Computed values

## BaNi2As2O8 [R-3], on the lattice of BaNi2P2O8
PBEsol results
remark: doubtful
me*: 4.78 mₑ

## orthorhombic La2YAl3O9 [Cmmm], +2.4% biaxial strain in the (001) plane, other dimensions held
PBEsol results
me*: 0.51 mₑ

## O3-NaCoO2 [R-3m], at 20 GPa
SCAN results
remark: doubtful
me*: 1.18 mₑ

## Cd3Zn2Se5 [R3m], +0.5% biaxial strain in the (11-20) plane
r²SCAN results
me*: 0.10 mₑ

## orthorhombic SiSe2 [Ibam], -0.75% biaxial strain in the (001) plane
rev-vdW-DF2 results
me*: 0.56 mₑ

## cuprite (Cu2O), +2.4% biaxial strain in the (001) plane
r²SCAN results
me*: 0.91 mₑ
experimental value: unstrained Cu2O (cuprite, Pn-3m): electron mass 0.98 m_e (cyclotron resonance)

## cubic NaBeAs [F-43m]
AM05 results
me*: 0.36 mₑ

## rhombohedral Mg2PCl [R3m]
PBE+D3(BJ) results
remark: doubtful: the gap is so narrow that the bands may be inverted
me*: 0.19 mₑ